DFT results

Task: estimate the r2SCAN+rVV10 result for Al3GaSb2As2 in No. 115.
Answer: magnetic moment 0.00 μB per atom

Task: estimate the r2SCAN result for the (001) surface of K2BaAu4 in Immm.
Answer: work function φ 1.66 eV

Task: estimate the HSE06 result for CaZn4O5 in Cmc21.
Answer: magnetic moment 0.00 μB per atom

Task: estimate the r2SCAN+rVV10 result for cesium auride (CsAu) in No. 221.
Answer: average volume per atom 36.8 A^3/atom
As measured, it has a volume of 38.60 Å³/atom (293 K, diffraction).

Q: What does r2SCAN+rVV10 give for thallium(I) sulfide (Tl2S) in No. 194?
A: The shear modulus μ is 8 GPa and the E is 21 GPa.

Q: What does r2SCAN+rVV10 give for Sc3Bi2SbO12 in No. 65?
A: The formation enthalpy is -2.34 eV/atom.

Task: estimate the r2SCAN+rVV10 result for AcSCl in No. 216.
Answer: calculated E_gap 4.06 eV

Q: What does HSE06 give for TiGd3O5N in No. 36?
A: The calculated E_gap is 4.34 eV.

Q: What does r2SCAN+rVV10 give for the (001) VTiO4 surface in No. 25?
A: The surface energy γ is 0.22 J m-2.

Q: What does r2SCAN give for scheelite-type silver pertechnetate in No. 88?
A: The formation enthalpy is -1.23 eV/atom.

Task: estimate the an independent-particle absorption spectrum (r2SCAN, shifted to HSE06's gap) result for SrCaS2O8 in No. 59 (gap: HSE06, wavelength: 589, thickness: 500).
Answer: calculated absorption onset offset E_onset − E_g 0.99 eV, n(589 nm) 1.61 and birefringence Δn at 589 nm 0.038

Task: estimate the r2SCAN+rVV10 result for PuCuOS in No. 129 (remark: the magnetic order is undecided).
Answer: maximum atomic magnetic moment μ_max 4.30 μB and J_s 0.94 T

Task: estimate the r2SCAN result for WNaO3 in No. 62.
Answer: formation enthalpy -2.31 eV/atom

Q: What does r2SCAN+rVV10 give for DyLiO2 in No. 62?
A: The electron band mass is 0.97 m_e.

Task: estimate the r2SCAN+rVV10 result for CuCoTe2 in P3m1.
Answer: magnetic moment 0.11 μB per atom

Task: estimate the PBEsol result for MoLu3La3Sb2 in No. 189.
Answer: formation enthalpy -0.57 eV/atom

Q: What does the study of adsorption in BEEF-vdW (on RPBE's structures) give for the (112) surface of Mn2FeAl in Imm2 (slab: large)?
A: The BEEF-vdW ensemble uncertainty in the H adsorption energy is 0.06 eV, the BEEF-vdW ensemble uncertainty in the N adsorption energy is 0.30 eV and the Bayesian error estimate (BEEF-vdW) for the difference in hydrogen and nitrogen adsorption energies is 0.26 eV.

Task: estimate the r2SCAN result for Ta2O5 in P42/mmc.
Answer: density 7.60 g cm⁻³, energy relative to the most stable decomposition products 9 meV atom⁻¹ and cohesive energy (E_coh) 7.38 eV/atom
As measured, Ta2O5 (phase not stated) has a density of 8.2 g/cm³ (printed as specific gravity) and a cohesive energy of 7.16 eV per atom (atomization enthalpy at 298 K, from measured heats, thermochemical cycle).

Task: estimate the r2SCAN result for chromium(III) phosphate (CrPO4) in No. 62.
Answer: magnetic moment 0.00 μB per atom

Q: What does r2SCAN with spin-orbit coupling give for W2Te2SeS in No. 14?
A: The r2SCAN spin splitting at the valence band maximum is 0.000 meV, the r2SCAN k-linear spin-splitting coefficient at the VBM is 0.00 eV Å, the Rashba-like share of the spin pattern at the top of the valence band (r2SCAN meta-GGA) is 0.00 %, the conduction-band-edge spin splitting calculated with r²SCAN is 0.000 meV and the CBM k-linear spin-splitting strength (r2SCAN+SOC) is 0.00 eV Å.

Task: estimate the r2SCAN+rVV10 result for the (331) ordered In0.875Al0.125P surface in No. 216 (remark: may be polar).
Answer: surface energy γ 1.06 J m-2

Task: estimate the the study of doping limits (r2SCAN, against HSE06's band edges) result for sodium zirconate (Na2ZrO3) in No. 12.
Answer: n-type doping limit below the CBM 0.57 eV

Task: estimate the r2SCAN+U result for the (101) Mn8BeCa7Te8O48 surface in No. 1 (remark: may be polar).
Answer: surface energy γ 1.07 J m-2

Task: estimate the r2SCAN result for Zn4Al6S13 in I-43m.
Answer: magnetic moment 0.00 μB per atom

Q: What does r2SCAN give for Al4Au5Ir9Mn8 in No. 38?
A: The calculated E_gap is 0.00 eV.

Task: estimate the r2SCAN+rVV10 result for TlAs in No. 216.
Answer: average volume per atom 30.2 A^3/atom

Q: What does GW (G₀W₀@r2SCAN) give for ordered Ge0.125Si0.875 in No. 215 (start: r²SCAN)?
A: The calculated E_gap is 1.12 eV.

Q: What does r2SCAN give for the (010) surface of Mg3ZnS4 in Pmn21?
A: The surface energy γ is 0.55 J m-2.

Q: What does r2SCAN give for Pt6IrGe in No. 225?
A: The formation enthalpy is -0.07 eV/atom.

Task: estimate the r2SCAN result for fluorite-type In2Au.
Answer: average volume per atom 23.6 A^3/atom
When it is measured, the volume is 22.91 Å³/atom (diffraction).

Q: What does the study of adsorption in HSE06 (starting from r2SCAN's structures) give for the (111) NiScC2 surface in No. 38?
A: The adsorption energy E_ads of H at the HSE06 level is -1.49 eV.

Q: What does PBEsol give for BiTlBe16Cu14Ni4 in No. 99?
A: The magnetic moment is 0.00 μB per atom.